Computed values

Al2Ir (P4/mmm)
functional: PET-OMat-S (machine-learned potential)
volume: 17.3 Å³/atom

Cu2OSe (P-6m2, #187)
functional: MACE-MPA-0 (machine-learned potential)
volume: 15.9 Å³/atom

Sn2GePb (P3m1, #156), under uniaxial strain of -1% in the [0001] direction
functional: SCAN
volume: 33.0 Å³/atom

BAlNP (P3m1, #156)
functional: DFT-PBEsol
volume: 11.4 Å³/atom

TaZrCN (R3m, #160)
functional: DFT-PBE
volume: 11.6 Å³/atom

YGaAl2N4 (C2/m, #12), under uniaxial strain of +0.5% in the [100] direction
functional: DFT (r2SCAN)
volume: 10.2 Å³/atom

Ga5PSb4 (P4/mmm, #123), pressure: 4.5 GPa
functional: DFT (LDA)
volume: 19.3 Å³/atom

SrHfCu2Sb4 (P4mm, #99), pressure: 2 GPa
functional: MACE-MPA-0 (machine-learned potential)
volume: 22.9 Å³/atom

Ca3VCAs2 (P-6m2, #187)
functional: DFT-PBEsol
volume: 21.6 Å³/atom

zinc blende GaN
functional: DFT-PBE
volume: 11.9 Å³/atom
experiment: GaN (P63mc): volume = 11.52 Å³/atom (diffraction)

lanarkite (Pb2SO5)
functional: PW91
volume: 16.3 Å³/atom
experiment: volume = 15.61 Å³/atom (diffraction)

PbSiCSn (P3m1, #156)
functional: MACE-MPA-0 (machine-learned potential)
volume: 20.1 Å³/atom